Simulation summary

Fe₂Co₅Ni₅ (C2/m), -0.5% biaxial strain parallel to (010)
functional: PBEsol
unit-cell edge length a: 10.33 Å
b-axis length: 3.528 Å
cell parameter along the c axis: 7.702 Å
ρ_calc: 9.238 g cm⁻³
average nearest-neighbor distance: 2.418 Å
shortest Ni–neighbor distance in the first coordination shell: 2.416 Å

C₈H₅NiS₅ (P2₁)
functional: r²SCAN+rVV10
net spin moment: 0.1 μ_B/atom

HgCdSTe (R3m), +2% biaxial strain in the (0001) plane, other dimensions held
functional: M08-SO
computed bandgap: 1.6 eV

Cu2SnTe3 (Imm2), +1.5% biaxial strain in the (010) plane
functional: HISS
V/N: 29 Å^3/atom

Pt4CoRhCu8 (P2/m)
functional: MACE-MPA-0 (machine-learned potential)
remark: without LO-TO splitting
highest optical phonon frequency at Γ: 238 cm⁻¹

Sc₂Al₃SiGe (P1̄), P1̄-ordered, unlike-pair fraction 100%
functional: r2SCAN
ρ_calc: 3.734 g cm⁻³
average nearest-neighbor distance: 2.574 Å
unit-cell edge length a: 5.222 Å
b-axis length: 7.531 Å
cell parameter along the c axis: 7.532 Å

Ca₅Ga₂P₄ (Cmce), external pressure of 2 GPa
functional: PET-OMat-S (machine-learned potential)
V/N: 26 Å^3/atom

SrN₆ (P2₁/m), +0.5% [100] uniaxial strain
functional: PBEsol
computed bandgap: 3.8 eV

AgHg2GaS2Se2 (Cm)
functional: r²SCAN+rVV10
remark: doubtful: it includes the strain energy of another functional's geometry
formation energy from the elements: -0.3 eV per atom

MgAg₂SnS₄ (P4̄2m)
functional: SevenNet-l3i5 (machine-learned potential)
second-order elastic constant C44: 20.67 GPa
Poisson's ratio (Voigt–Reuss–Hill average): 0.366
isotropic aggregate VP: 4.166 km s⁻¹
aggregate shear-wave velocity VS: 1.917 km s⁻¹
Debye temperature from elastic wave velocities: 221.2 K

Hg3Bi2S2Cl8 (C2/m), +0.8% biaxial strain in the (100) plane
functional: HSE06@PBE
computed bandgap: 4.0 eV
experiment: unstrained Hg3Bi2S2Cl8 (C2/m): band gap = 3.26 eV (optical measurement)

La₄Ir₃Zn (Pmm2), +3% [100] uniaxial strain
functional: r2SCAN
V/N: 25 Å^3/atom